DFT results

| formula | symmetry | system | theory | remark | result | experiment |
|---|---|---|---|---|---|---|
| Au2InPd | I-4m2, tetragonal | - | r²SCAN | - | atomic volume 17.5 Å³ per atom | - |
| AlInSb2 | P-4m2, tetragonal | - | PET-OMAD-S (machine-learned potential) | without LO-TO splitting | highest-frequency Γ mode without LO–TO splitting 315 cm^-1 | - |
| Ag2InGaS4 | I-4 | - | SCAN+rVV10 | - | computed lowest direct band-gap energy E_dir 1.051 eV | - |
| Er2Ni2Sn | Immm | on the lattice of Y2Ni2Sn | PBEsol | - | electronic DOS in a window of about ±0.2 eV centered on the Fermi energy 3.020 states/eV per atom; spin polarization near the Fermi level -81.82 %; maximum site-projected spin moment 2.542 Bohr magnetons | - |
| SnBi2Se2Te2 | R3m | -1.6% biaxial strain in the (0001) plane | GFN1-xTB (tight binding) | - | lowest optical phonon frequency at Γ (imaginary shown as negative) 31.88 cm^-1 | - |
| Au2GeMg2Si3Sr2 | C2, monoclinic | - | PET-OMat-S (machine-learned potential) | - | atomic volume 21.1 Å³ per atom | - |
| Ca2H2Se | P-3m1, trigonal | - | PBEsol | without LO-TO splitting | highest-frequency Γ mode without LO–TO splitting 945 cm^-1 | - |
| L12 CoPt3 | - | - | OFR2 | - | computed band gap Eg 0.00 eV | - |
| calcium oxide (CaO) | - | - | LDA | - | bulk modulus B0 129 GPa | bulk modulus = 111 GPa (halite, static compression) |
| Cd3Te4Zn | R3m, rhombohedral | - | SevenNet-0 (machine-learned potential) | - | atomic volume 34.6 Å³ per atom | - |
| Ti2Pd2GeSi | R3m | +2.4% biaxial strain in the (0001) plane | r²SCAN | - | atomic volume 17.5 Å³ per atom | - |
| cubic rubidium magnesium chloride | - | (110) biaxial strain, ε = -0.5% | PBEsol+D3 | - | atomic volume 24.1 Å³ per atom | unstrained RbMgCl3 (P63/mmc): volume = 25.54 Å³/atom (diffraction) |
| InAlN2 | Pmc21 | -0.8% biaxial strain in the (010) plane | r²SCAN | - | lattice parameter a 3.268 Å; cell length b 5.808 Å; lattice parameter c 5.331 Å; volumetric mass density 5.574 g/cm^3; avg. NN distance rNN 1.951 Å; shortest In nearest-neighbour distance 2.128 Å | - |
| δ-AuSn | P6_3/mmc, hexagonal | (0001) in-plane biaxial strain of +2.4%, no out-of-plane cell relaxation | PBEsol | without LO-TO splitting | highest-frequency Γ mode without LO–TO splitting 158 cm^-1 | - |
| Ga4BNP4 | R3m | - | PBEsol | - | formation enthalpy -0.21 eV/atom | - |
| cadmium sulfide (CdS) | R3m, rhombohedral | (0001) biaxial strain, ε = +2.25% | PBEsol | - | E(ε) − E(0) 7.367 meV atom⁻¹; mean in-plane stress (negative in compression) 2.094 GPa | - |
| Tl3NbO4 | Imm2 | at 6 GPa | RS-DDH | - | computed lowest direct band-gap energy E_dir 3.432 eV | - |
| K2Se4TaTl | I-42m, tetragonal | (001) biaxial strain, ε = -1.2% | ωB97X | - | computed lowest direct band-gap energy E_dir 7.372 eV | - |
| SnZr2 | P4/nmm, tetragonal | - | r²SCAN | - | lattice parameter a 4.139 Å; lattice parameter c 8.055 Å; volumetric mass density 7.247 g/cm^3; avg. NN distance rNN 2.946 Å; mean separation ⟨d⟩ between tin and its 9 closest neighbors 3.012 Å | - |
| BaGaAlSe4 | P4/nbm | -0.75% biaxial strain in the (001) plane | rev-vdW-DF2 | - | E(ε) − E(0) 0.619 meV atom⁻¹; mean in-plane stress (negative in compression) -0.454 GPa | - |
| Cu2GaTi | P4/mmm, tetragonal | - | vdW-DF-cx | - | electronic DOS in a window of about ±0.2 eV centered on the Fermi energy 0.977 states/eV per atom; mean magnitude of the group velocity on the Fermi surface 3.196 10⁵ m/s | - |
| AgBiSTe | R3m, rhombohedral | - | HSE06 | - | atomic volume 25.7 Å³ per atom | - |
| Al4AsB2P5 | P3m1, trigonal | - | PBEsol | without LO-TO splitting | highest-frequency Γ mode without LO–TO splitting 706 cm^-1 | - |
| AgBiF4 | I41/amd | - | PBEsol | - | static k value 24.7 | - |